Simulation summary

Task: estimate the r2SCAN+rVV10 result for trigonal MnTiTe4 (space group P-3m1).
Answer: volume 27.1 Å³ per atom

Q: What does DFT-LDA give for monoclinic PtHgCl6 (space group C2/m)?
A: The volume is 22.8 Å³ per atom.

Experimentally, unstrained ZnTa2O6 (Pbcn) has a volume of 11.32 Å³/atom (diffraction).
Q: What does r2SCAN meta-GGA give for trirutile zinc tantalate (uniaxial strain ε = -1.5% along [001])?
A: The volume is 11.4 Å³ per atom.

Task: estimate the MACE-MPA-0 (machine-learned potential) result for BeInAlTe2Se2 (space group C2).
Answer: volume 28.2 Å³ per atom

Q: What does PET-OMat-S (machine-learned potential) give for Hg4STe3 (space group R3m)?
A: The volume is 34.4 Å³ per atom.

When InSb (F-43m) is measured, the volume is 33.85 Å³/atom (diffraction).
Q: What does DFT (PBEsol) give for rhombohedral indium(III) antimonide (InSb) (space group R-3m)?
A: The volume is 27.5 Å³ per atom.

Q: What does DFT-LDA give for tetragonal Pd2Ge (space group I4/mmm)?
A: The volume is 15.8 Å³ per atom.

Q: What does MACE-MPA-0 (machine-learned potential) give for orthorhombic Sc3SeO2 (space group Immm)?
A: The volume is 14.1 Å³ per atom.